Crystal, Space group, Case, Theory, Remark, Result, measured
GaAl5Sb6, Pm, -, DFT-PBEsol, -, formation energy -0.11 eV/atom, -
Cs2TlMnF6, Fm-3m, -, revPBE, doubtful: it includes the strain energy of another functional's geometry, formation energy -2.40 eV/atom, -
Al3 As2 P1, P3m1, -, DFT (LDA), -, electron effective mass 0.32 m_e, -
InAlMgO4, R3m, -, SCAN, -, electron effective mass 0.32 m_e, -
Re4 S3 Se3 Te2, P3m1, -, DFT (LDA), -, density of states within about 0.4 eV of the Fermi level 0.825 states/eV per atom; largest spin moment on one atom 0.000 μB; spin polarisation near the Fermi level 0.66 %, -
Co1 Ge6 Ni2, I4/mmm, -, PW91, -, formation energy -0.17 eV/atom, -
TaRuAlCo, Pmmm, -, LDA (VWN), -, magnetic moment 0.12 μB/atom, -
D022 TiAl3, I4/mmm, +3% (001) biaxial strain, EAM (force field), doubtful: it relaxed to a cell whose proportions differ from the given one's by over 8%, "energy relative to the unstrained cell 12.05 meV/atom; mean in-plane stress, positive in tension 3.502 GPa", -
Nb2 Si6 V1, C222, -, revPBE, -, calculated band gap 0.00 eV, -
Nb1 Pt1 Y1 Zn1, Pm, -, DFT-PBE, -, mean distance from the Pt site to its 5 nearest neighbours 2.721 Å, -
Hf1 N6 Nb2 V3, P3m1, -, MACE-MPA-0 (machine-learned potential), -, lowest optical phonon at the zone centre (negative if imaginary) 24.84 cm⁻¹, -
S1 Se1 Zn2, R3m, -, DFT-PBE, -, lowest optical phonon at the zone centre (negative if imaginary) 47.32 cm⁻¹, -
Li1 Mn2 Na1 Te4, Pm, -, DFT-PBEsol, -, density of states within about 0.2 eV of the Fermi level 0.463 states/eV per atom; spin polarisation near the Fermi level 54.80 %; largest spin moment on one atom 4.034 μB, -
defect chalcopyrite CdGa2Se4, I-4, +2% biaxial strain in the (110) plane, HSE06@PBE, -, calculated band gap 2.10 eV, "unstrained CdGa2Se4 (defect chalcopyrite, I-4): band gap = 2.43 eV (298 K)"
Nb1 Se2, Pa-3, at 3 GPa, SevenNet-l3i5 (machine-learned potential), -, volume 22.0 Å³/atom, Nb1 Se2 (P-6m2) at ambient pressure: volume = 22.24 Å³/atom (diffraction)
BaAgMnF6, Cc, -, PBE+U, -, volume 18.0 Å³/atom, -
ScGe2SbTe5, P3m1, -, DFT (LDA), doubtful: the gap is so narrow that the bands may be inverted, hole mass (harmonic mean over directions) 0.083 m_e, -
O9 Pb2 Sn1 Ti3, P4/mmm, at 4 GPa, DFT-PBE, -, lattice constant a 3.933 Å; lattice constant c 11.80 Å; density 7.470 g/cm³; mean distance to the nearest neighbour 2.126 Å; shortest distance from Sn to its first shell of neighbours 2.764 Å; longest distance from Sn to its first shell of neighbours 2.781 Å, -
Mo1 S3 Se1 W1, P3m1, -, optB88-vdW, -, formation energy -0.92 eV/atom, -
La1 O3 Sc1, P3m1, -, LAK, -, electron effective mass 1.01 m_e, -
Au1 Cu2 In1, F-43m, -, rVV10, -, density of states within about 0.2 eV of the Fermi level 0.280 states/eV per atom; mean Fermi velocity 12.51 10⁵ m/s, -
Ge2 Si2 V1 W1, P4/mmm, +1% (001) biaxial strain, optB88-vdW, -, calculated band gap 0.00 eV, -
Hf3 O8 Zr1, Pmm2, -, DFT-PBE, -, electron effective mass 0.91 m_e, -
Cu1 Li1 S3 Zr1, Cmcm, -, DFT-PBE, -, volume 18.4 Å³/atom, -
PbZrO3, Amm2, -2.4% uniaxial strain along [100], DFT-PBE, -, longest distance from Pb to its first shell of neighbours 2.641 Å; mean transverse strain 0.821 %, -
Co2 Cu1 S4 Sc1, P4/mmm, -, DFT-PBEsol, -, density of states within about 0.2 eV of the Fermi level 0.764 states/eV per atom; spin polarisation near the Fermi level -2.71 %; largest spin moment on one atom 0.549 μB, -
Hf1 S4 Sn1, -, 2D sheet, optB88-vdW, -, calculated smallest direct gap 0.886 eV, -
Sc3AlN4, R-3m, -, DFT-PBEsol, -, formation energy -1.87 eV/atom, -
Ge2 Pb3 Te5, R-3m, +2% (10-10) biaxial strain, DFT-PBEsol, doubtful: the gap is so narrow that the bands may be inverted, hole mass (harmonic mean over directions) 0.103 m_e, -
Ir1 Nb1 O8 Ru2, Imm2, at 5 GPa, DFT-r2SCAN, -, longest distance from Ir to its first shell of neighbours 1.987 Å; change in volume -1.768 %, -
Al1 As2 Tl1, P4/mmm, -, DFT-r2SCAN, doubtful: it relaxed to a cell whose proportions differ from the given one's by over 8%, volume 22.5 Å³/atom, -
Al1 S4 Ti2, Fd-3m, at 9 GPa, DFT-PBEsol, -, volume 16.6 Å³/atom, -